Simulation summary

Formula & Space group & Case & experimental value & Functional & Remark & Result \\
\hline
monoclinic Al2 As3 In2 P1 & #8 & - & - & DFT-PBEsol & - & shortest bond length from P to its first coordination sphere 2.416 Å; distance from phosphorus to the furthest atom in its first coordination sphere 2.560 Å \\
tetragonal Co2 Ir1 Ni1 & #123 & - & - & DFT-r2SCAN & not the ground state & net spin moment 1.33 Bohr magnetons per atom \\
cubic Au1 In1 Mn1 Ni1 & #215 & - & - & DFT-PBEsol & - & formation energy from the elements -0.01 eV atom⁻¹ \\
orthorhombic Hf1 Mo3 N4 & #65 & - & - & vdW-DF-C09 & without LO-TO splitting & top zone-centre optical mode 583 1/cm \\
monoclinic In7 Mg2 Mn2 Ni11 & #12 & - & - & DFT-PBE & - & a 10.45 Å; lattice parameter b 8.584 Å; c 9.065 Å; ∠(a, c) of the conventional cell 125.0 ° \\
Sb3ScSe2Te4 & - & sheet, on the lattice of Sb3GaSe2Te4 & - & DFT-PBE & doubtful & ionization potential 4.81 eV \\
orthorhombic Na1 O6 Sn2 Sr1 & #65 & - & - & DFT (LDA) & - & mean density of states in a window of roughly ±0.2 eV centred on E$_F$ 0.623 states/eV per atom \\
tetragonal Al2 Co1 Cu1 & #123 & - & - & SevenNet-l3i5 (machine-learned potential) & doubtful: it relaxed to a cell whose proportions differ from the given one's by over 8% & elastic tensor component C$_{44}$ 71.61 GPa; Voigt-Reuss-Hill Poisson ratio ν$_{VRH}$ 0.346; longitudinal wave velocity of the polycrystalline aggregate 6.235 km s⁻¹; transverse elastic wave velocity in the polycrystal 3.029 km s⁻¹; Debye temperature from elastic constants 433.1 K \\
monoclinic Co3 Pd2 Si10 & #12 & - & - & DFT-r2SCAN & - & mean density of states in a window of roughly ±0.4 eV centred on E$_F$ 0.213 states/eV per atom \\
LiAsF6 & R-3 & - & - & DFT-r2SCAN & - & computed direct gap E$_g$,dir 6.784 eV \\
hexagonal ordered Ta$_{0.5}$Nb$_{0.5}$P & #174 & - & - & r2SCAN+rVV10+SOC & - & formation energy from the elements -0.50 eV atom⁻¹ \\
cubic Pt1 Si1 & #221 & - & - & DFT-PBE & - & mean density of states in a window of roughly ±0.2 eV centred on E$_F$ 0.354 states/eV per atom; average Fermi velocity 9.189 10⁵ m/s \\
tetragonal ordered Ga$_{0.25}$Al$_{0.75}$Sb & #115 & under 8 GPa & - & DFT (LDA) & - & hole effective mass (harmonic mean over directions) 0.182 m0 \\
WMoO6 & - & sheet & - & DFT-r2SCAN & - & computed bandgap energy 1.73 eV \\
VZr & Pm-3m & - & - & PBE+rVV10L & - & V/N 18.8 Å³/atom \\
TiCl4 & P2/c & - & TiCl4 (P21/c): volume = 29.62 Å³/atom (150 K, diffraction) & PBE+D3(BJ) & - & V/N 24.8 Å³/atom \\
2H-WSe2 & P63/mmc & -2.4% biaxial strain in the (0001) plane & unstrained WSe2 (P63/mmc): volume = 20.26 Å³/atom (diffraction) & PET-OMAD-S+D3(BJ) (machine-learned potential) & - & V/N 18.2 Å³/atom \\
WZrC2 & R-3m & on the lattice of WTiC2 & - & DFT-PBEsol & - & computed bandgap energy 0.00 eV \\
TiNiSi-type MnCoSi & - & - & - & DFT-PBE & - & net spin moment 1.15 Bohr magnetons per atom \\
MgCdZnO3 & P-3m1 & P-3m1 order with 0% unlike pairs & - & DFT-PBEsol & - & E − E(P3m1 ordering) 3.112 meV atom⁻¹ \\
InAlSb2 & R3m & -3% uniaxial strain along [0001], other dimensions held & - & RPBE & - & computed direct gap E$_g$,dir 0.562 eV \\
trigonal ordered Sc$_{0.5}$Al$_{0.5}$N & #156 & under 10 GPa & - & DFT-PBE & - & hole effective mass (harmonic mean over directions) 0.408 m0 \\
tetragonal Ba1 Bi1 Re1 Sb1 & #139 & - & - & DFT-r2SCAN & doubtful: it includes the strain energy of another functional's geometry & formation energy from the elements -0.07 eV atom⁻¹ \\
delafossite CuScO$_2$ & #166 & - & volume = 12.75 Å³/atom (diffraction) & MACE-MPA-0+D3(BJ) (machine-learned potential) & - & V/N 12.8 Å³/atom \\